formula  symmetry  case  functional  remark  calculated band gap [eV]  experimental value
MgZn2Te3(010) surface  Cmc2_1, no. 36  11.4 Å thick layer  DFT-r2SCAN  -  2.3  -
TlNbOBr4  C2, no. 5  -  DFT-HSE06  -  1.8  -
chromium(111) surface  Pm-3n, no. 223  5.5 Å thick layer  DFT-HSE06  -  0.0  bulk Cr (Im-3m): band gap 0 eV (a metal, no gap)
Y3AgZn2  P4/mmm  (101) surface, 6.7 Å film  DFT-PBEsol  -  0.0  -
InPd4Sb3(010) surface  Imm2, no. 44  5.6 Å thick layer  DFT-HSE06  -  0.0  -
TlNO2  P3121  (10-10) surface, 6.4 Å film  r2SCAN+rVV10  -  2.1  -
tellurium dioxide(100) surface  Fdd2, no. 43  9.7 Å thick layer  DFT-HSE06  -  3.9  bulk TeO2 (α, P41212): optical gap 3.75 eV
Mg3La  P6_3/mmc, no. 194  -  sX-LDA  -  0.0  Mg3La (Fm-3m): band gap 0 eV (a metal, no gap)
ZnSnPSb  Cc, no. 9  -  DFT-HSE06  -  0.9  -
ullmannite-type IrSbSe  P213  -  TASK  -  1.7  -
Sr2Mg5Ag5  Pmmm  -  DFT-PBEsol  -  0.0  -
BaThSb2(11-20) surface  R-3m, no. 166  6.9 Å thick layer  DFT-PBEsol  -  0.0  -
Y5Ag  P4/mmm  (110) surface, 7.5 Å film  DFT-HSE06  -  0.0  -
Fe2Co3Ge(10-10) surface  P-3m1, no. 164  6.9 Å thick layer  DFT-HSE06  -  0.0  -
MnSbTe  P3m1, no. 156  2D sheet, 3L  DFT-HSE06  -  0.0  -
CaRu2Ga3(110) surface  Cmcm, no. 63  6.0 Å thick layer  DFT (LDA)  -  0.0  -
SrRhSn  P4/nmm, no. 129  -  DFT-HSE06  -  0.0  -
Ta5WAu2  P-4m2, no. 115  -  DFT-HSE06  -  0.0  -
Ti8Ir2Ga(001) surface  C2/m, no. 12  11.9 Å thick layer  DFT-r2SCAN  -  0.0  -
HfZr2TiN4  P-6m2  (11-20) surface, 4.6 Å film  optB88-vdW  -  0.0  -
CaCuP2  -  (100) film, about 10 Å thick (on the ordered crystal's own axes), with Y for the outermost Ca  DFT-r2SCAN  -  0.0  -
FePd2Au  P4/mmm  (110) surface, 7.8 Å film  DFT-HSE06  -  0.0  -
cobalt phosphosulfide(010) surface  P2_1/c, no. 14  13.4 Å thick layer  vdW-DF3-opt1  doubtful: the gap is so narrow that the bands may be crossed or inverted  0.1  bulk CoPS (pyrite-type derivative, tetragonal): band gap 0.4 eV (298 K)
BaMnN3  Cmcm  (100) surface, 6.2 Å film  DFT-HSE06  -  0.0  -
CdHg4STe4(100) surface  Imm2, no. 44  9.0 Å thick layer  DFT-PBEsol  -  0.8  -
V2CoNi2Si4  I4mm  (100) surface, 5.7 Å film  DFT-HSE06  -  0.0  -
Ta2MoPd(110) surface  P4/mmm, no. 123  11.4 Å thick layer  DFT-HSE06  -  0.0  -
ThPbI6  P-31c, no. 163  -  r2SCAN+rVV10  -  2.6  -
CuAg3Zn2Zr2Se8  C2  -  DFT-HSE06  -  1.8  -
IrCoGa2(110) surface  P4/mmm, no. 123  6.3 Å thick layer  HISS  -  0.0  -
SrCaMgP2  -  film, in (110) orientation,, ≈8-Å-thick layer with the outermost Ca substituted by Cd, indices in the ordered crystal's lattice basis  DFT-HSE06  -  1.6  -
BaAlSnH(11-20) surface  P3m1, no. 156  6.9 Å thick layer  DFT-r2SCAN  doubtful: the gap is so narrow that the bands may be crossed or inverted  0.1  -